Simulation summary

formula, space group, case, method, remark, result, observed
SnHfTe2Se2, C2, uniaxial [100] strain of +0.75%, r2SCAN, -, mean electron mass 0.54 m_e, -
AgBiCl4, -, "sheet, +1% uniaxial strain along a shortest lattice vector", PBEsol, -, "energy relative to the unstrained cell 0.291 meV/atom; uniaxial stress, positive in tension 0.241 N/m", -
VPO3, R3m, -, AM05, not the ground state, largest spin moment on one atom 1.655 μB, -
Zn3SiS, P3m1, -, revPBE, -, density of states within about 0.2 eV of the Fermi level 0.170 states/eV per atom, -
Mg4SSe2Te, P3m1, -, PET-MAD-S 1.6 (machine-learned potential), without LO-TO splitting, top optical phonon 372 cm-1, -
Se, Pm-3m, -, PBE+D3(BJ), -, density of states within about 0.2 eV of the Fermi level 0.479 states/eV per atom; mean Fermi velocity 16.34 10⁵ m/s; energy relative to the P3121 structure 101.9 meV/atom, -
CaCu5, P6/mmm, -, PBEsol, -, density of states within about 0.2 eV of the Fermi level 0.407 states/eV per atom; melting point 1266 K, melting point = 1223 K
Al2Nb3ZrC2, P3m1, pressure: 6 GPa, LDA, -, volume 14.2 Å³/atom, -
ZnHg3Se4, P3m1, -, PET-OMAD-S (machine-learned potential), -, energy of formation -0.30 eV/atom, -
double perovskite ReMn2FeO6, -, -, PBE+U, -, largest spin moment on one atom 4.590 μB, "ordered moment = 4.86 μB (for Fe, 1.5 K, neutron powder diffraction)"
Al2Ga2Sb3P, P3m1, "(0001) biaxial strain, ε = +1.5%", TPSS, doubtful: so small a gap may close between the k-points, calculated band gap 0.03 eV, -
Zn5MgO6, P-4m2, uniaxial [100] strain of +1.5%, rigid-ion Morse (force field), -, "energy relative to the unstrained cell 0.760 meV/atom; uniaxial stress, positive in tension 1.348 GPa", -
Al2CuCo, P4/mmm, -, PBE, without LO-TO splitting, top optical phonon 359 cm-1, -
cubic AlP, -, -, PBE0, -, calculated smallest direct gap 5.088 eV, "smallest direct gap = 3.58 eV (zincblende, 300 K)"
Zn2Co2Ru2SiGe, P-4m2, +6.75% shear deformation between [100] and [001], LDA, -, calculated band gap 0.00 eV, -
ZrHfSe2Te2, Pm, -, LDA, -, density of states within about 0.2 eV of the Fermi level 0.218 states/eV per atom, -